compound  space group  case  functional  remark  magnetic moment per atom [μB/atom]  experimental value
(0 0 1) VCr2Pt8 surface  Immm  17.3 Å thick film  HSE06  -  0.70  -
(1 1 0) VMnAl2 surface  F-43m  12.4 Å thick film  HLE16  -  1.86  -
CeSbTe  -  film with its surfaces parallel to the (001) planes, ~9 Å thick, outermost Te replaced by Se  PBEsol  -  0.22  -
RbK2OsO4  I-4m2  (100) surface, 12.7 Å film  r2SCAN+rVV10  -  0.12  -
(1 1 0) PdNi4 surface  I4/m  4.0 Å thick film  PBEsol  -  0.69  -
Fe5Sn  C2/m  (010) surface, 8.2 Å film  HSE12s  -  2.55  -
(0 1 0) YbFeGe surface  C2/m  6.1 Å thick film  PBEsol  -  0.55  -
(10-10) WTi2O6 surface  P-31m  8.6 Å thick film  HSEsol  -  0.22  -
(10-10) VAu3 surface  P6_3/mmc  9.9 Å thick film  PBEsol  not the ground state  0.65  -
(0 1 0) Co7Ga3 surface  C2/m  6.0 Å thick film  r²SCAN  -  1.12  -
Sc3Mn2IrSnGe2  Amm2  -  PBEsol  -  0.60  -
V2MnPd8  -  film with its surfaces parallel to the (100) planes, around 13 Å in thickness, indices relative to the ordered structure's axes, outermost Pd exchanged for Ni  r²SCAN  doubtful  0.77  -
(1 1 0) TiVZn4 surface  P4/mmm  3.8 Å thick film  WC  -  0.23  -
U2ReAl3  P63/mmc  -  rVV10  -  0.76  -
(0 1 0) BaSrCrO4 surface  P2_1/m  8.7 Å thick film  PBEsol  -  0.29  -
NaTl2CrCl6  P-3m1  -  HISS  -  0.30  -
CrIr  Cmmm  (100) surface, 5.7 Å film  PBEsol  -  0.21  -
WCo  R-3m  (11-20) surface, 6.7 Å film  r²SCAN  -  0.70  -
Fe5Co6Ga  Immm  -  PBEsol  -  1.93  -
Cd2MnNbO6  C2  -  HSE06  not the ground state  0.40  -
MgMnIn4S8  R3m  -  r²SCAN  -  0.36  -
(0 0 1) K2RuBr6 surface  C2/m  11.8 Å thick film  vdW-DF  -  0.22  -
NdRh2Ge2  I4/mmm  -  MS1  -  0.64  saturation moment per atom = 0.518 μB (in a saturating field, 4.2 K, extraction magnetometry)
Sr2CrO3  Immm  -  PBEsol  -  0.48  -